DFT results

CdMgAl2Ga2O8 (Imm2)
functional: GGA-PBEsol
volume: 10 Å³ per atom

(001)-oriented rutile-type zirconia surface, 6.5 Å slab
functional: HSE06@PBE
calculated smallest direct gap: 5.995 eV
experimental value: bulk ZrO2 (monoclinic, P21/c): smallest direct gap 5.3 eV (electron energy loss spectroscopy)

1T-titanium diselenide, two-dimensional (2D) nanosheet, 3-layer stack
functional: vdW-DF
density of states within about 0.2 eV of the Fermi level: 0.258 states/eV per atom

Na3OCl (Pm-3m), Te substituting for Cl, 1 in 8
functional: r2SCAN+D4
calculated widest gap near the Fermi level: 2.601 eV
calculated gap between filled and empty levels: 0.000 eV

cubic ZnCdIn4O8 (F-43m, #216), neutral In vacancy, 28-atom supercell, referenced to the pure elements
functional: MACE-MPA-0 (machine-learned potential)
defect formation energy: 7.8 eV

monoclinic CoPt2NiSi4 (Pm, #6), Al substitutional on Ni, 1 out of 4
functional: MACE-MPA-0 (machine-learned potential)
substitution energy: 1.6 eV

NbZrN2 (P-6m2)
functional: GGA-PBE
density of states within about 0.2 eV of the Fermi level: 0.378 states/eV per atom
mean Fermi velocity: 4.324 10⁵ m/s

hexagonal Cu3Sn (P63/mmc, #194)
functional: WC
density of states within about 0.2 eV of the Fermi level: 0.263 states/eV per atom